| Formula | Symmetry | System | Theory | Remark | Theoretical E_gap [eV] | experiment |
|---|---|---|---|---|---|---|
| ScAgHf2O6 | I-42m | - | PBEsol | - | 1.88 | - |
| pyrochlore Pb2Ta2O7 | Fd-3m | at 3 GPa | r2SCAN | - | 1.79 | - |
| Cr2MnP3 | P-3m1, no. 164 | - | LDA | - | 0.00 | - |
| ordered Ga0.25Al0.75As | Amm2, no. 38 | - | r2SCAN+D3(BJ)-ATM | - | 1.61 | Ga0.25Al0.75As (alloy, F-43m): band gap 2.0 eV (300 K, indirect, Schottky barrier photoresponse) |
| SnSeTe | - | sheet | PBEsol | - | 0.00 | - |
| Ga4TeSe2S | P3m1, no. 156 | (0001) in-plane biaxial strain of +3% | HSE06 | doubtful: the step to a band edge, which was taken from another method's bands, may not hold here | 0.74 | - |
| V3Re | P4/mmm, no. 123 | with the lattice vectors of Mo3Re | r2SCAN | - | 0.00 | unstrained V3Re (A15, Pm-3n): band gap 0 eV (a metal, no gap) |
| bismuth oxide | Fdd2, no. 43 | - | HSE06@PBE | - | 3.09 | Bi2O3 (phase not stated): band gap 2.8 eV (300 K, direct) |
| PtAuIn4 | R-3m, no. 166 | - | r2SCAN | - | 0.00 | - |
| Sn2Si5Ge | P3m1 | +0.5% uniaxial strain along [11-20] | revTPSS | - | 0.00 | - |
| zinc silicon nitride | R3m, no. 160 | - | PBE+D3 | - | 0.66 | - |
| In2Al4P3As3 | Cm, no. 8 | - | HSE06@PBE | - | 2.13 | - |
| MnFe2PtNi8 | Pmm2, no. 25 | - | r2SCAN | - | 0.00 | - |
| HgBi2TiO6 | P4mm, no. 99 | - | HSE06 | - | 2.97 | - |
| PbSnSe2 | R-3m | +3.6% uniaxial strain along [11-20], other dimensions held | HSE03+SOC | - | 0.00 | - |
| LiBeP | P4/nmm, no. 129 | with the lattice vectors of LiBeAs | HSE06@PBE | - | 1.86 | - |
| AlB2N3 | Fmm2, no. 42 | at a pressure of 1 GPa | PBE0@PBE | - | 4.68 | - |
| zinc germanium nitride | P-6m2, no. 187 | - | LDA | - | 0.00 | ZnGeN2 (Pna21): band gap 3.2 eV (powder, diffuse reflectance at room temperature) |
| Cs2InSbBrCl5 | I4mm, no. 107 | - | HSE06@PBE | - | 1.36 | - |
| BaCd2S3 | Cmmm, no. 65 | - | r2SCAN | doubtful: so small a gap may close between the k-points | 0.08 | - |
| LiCrSSe | Cm, no. 8 | - | PBEsol | - | 0.78 | - |
| lithium scandate | P41212, no. 92 | - | r2SCAN | - | 4.87 | - |
| BiSbTe | P3m1, no. 156 | - | LDA (VWN) | - | 0.00 | - |
| calcite-type gallium borate | R-3c, no. 167 | - | GW (G₀W₀@PBE) | - | 6.67 | - |